{"compound": "chalcopyrite MgSiP2", "space_group": "I-42d", "expt.": "volume = 20.65 Å³/atom (diffraction)", "method": "rSCAN", "volume [A^3/atom]": 20.7}
{"compound": "As3 Ga1 P2 Sb4", "space_group": "R3m, No. 160", "method": "PET-OMat-S (machine-learned potential)", "volume [A^3/atom]": 33.2}
{"compound": "Nb2RuPd3Si4", "space_group": "P-4m2", "system": "at 15 GPa", "method": "MS-PBEl", "volume [A^3/atom]": 14.2}
{"compound": "Mn1 Pt3", "space_group": "P4/mmm, No. 123", "expt.": "Mn1 Pt3 (Pm-3m): volume = 14.80 Å³/atom (diffraction)", "method": "SevenNet-0 (machine-learned potential)", "volume [A^3/atom]": 14.0}
{"compound": "Co2 Fe3 Ni7", "space_group": "C2, No. 5", "system": "(001) plane strained biaxially by +2%", "method": "PET-OMat-S (machine-learned potential)", "volume [A^3/atom]": 11.3}
{"compound": "Rb2 Sb2 Si1", "space_group": "Ibam, No. 72", "system": "(010) plane strained biaxially by +1%", "method": "MACE-MPA-0 (machine-learned potential)", "volume [A^3/atom]": 40.2}
{"compound": "Cu1 Ir3 Si4 Zr2", "space_group": "P4̄m2, No. 115", "method": "optB86b-vdW", "volume [A^3/atom]": 15.6}
{"compound": "FrNa2LiCu2P2", "space_group": "C2/m", "system": "at 4 GPa", "method": "DFT (PBEsol)", "volume [A^3/atom]": 20.0}
{"compound": "zinc orthogermanate", "space_group": "R3̄, No. 148", "system": "under uniaxial strain of -2% in the [0001] direction", "expt.": "unstrained Zn2GeO4 (R-3): volume = 13.41 Å³/atom (diffraction)", "method": "DFT (PBEsol)", "volume [A^3/atom]": 13.2}
{"compound": "Hg1 V1", "space_group": "P2₁/m, No. 11", "method": "DFT (PBEsol)", "volume [A^3/atom]": 17.2}
{"compound": "Al5 Bi3 Ga2 N4", "space_group": "R3m, No. 160", "method": "r2SCAN meta-GGA", "volume [A^3/atom]": 17.8}
{"compound": "Cr1 Hg5 Ni2 O8", "space_group": "P4/mmm, No. 123", "method": "DFT (PBEsol)", "remark": "doubtful: it relaxed to a cell whose proportions differ from the given one's by over 8%", "volume [A^3/atom]": 13.0}